TaW2Pd [P42/mmc], (221) surface; DFT (r2SCAN); surface energy γ 2.87 J m-2
Pt3B [No. 17], (1 0 1) facet; DFT (r2SCAN); surface energy γ 1.74 J m-2
Ba4Cu3Si [No. 38], (0 0 1) facet; DFT (r2SCAN); surface energy γ 0.27 J m-2
K2NiF4-type Ba2ZrO4; the study of doping limits (r²SCAN, against HSE06's band edges); p-type pinning level E_pin − E_VBM 0.86 eV; upper limit of the Fermi level under n-type doping, measured down from the CBM -0.45 eV
MgNi3B2 [No. 180]; DFT (r2SCAN); net spin moment 0.00 μB per atom
Ni2B [No. 140], (2 1 1) facet, nonmagnetic calculation; DFT (r2SCAN); work function 5.23 eV
Ti2NbN4 [No. 65]; DFT-PBEsol; net spin moment 0.00 μB per atom
Na2GaAlO4 [No. 82]; hybrid DFT (HSE06); calculated smallest direct gap 5.42 eV; calculated E_gap with SO coupling 5.28 eV
Zn5TeS6 [No. 131]; hybrid DFT (HSE06); calculated band gap 0.48 eV
Ba2HfZrPd4 [No. 123]; DFT (r2SCAN); shear modulus μ 26 GPa; E 70 GPa
SrO2 [No. 139]; r²SCAN, harmonic; lowest Γ-point optical phonon frequency (r2SCAN, negative if imaginary) 113 cm^-1; r2SCAN maximum zone-center phonon frequency without the nonanalytic correction 928 cm^-1; lowest r2SCAN vibrational frequency among modes that double the unit cell (negative for an imaginary mode) 13 cm^-1; largest imaginary phonon frequency (r2SCAN, given as negative, 0 if none) 0 cm^-1; highest frequency in the r²SCAN phonon dispersion 929 cm^-1; mode-averaged phonon frequency ω_avg from the r2SCAN meta-GGA 261 cm^-1; vs measured: highest zone-centre phonon = 865 cm⁻¹ (powder, Raman)
Zr2GeO6 [No. 15], (3 1 -3) facet; DFT (r2SCAN); surface energy γ 1.31 J m-2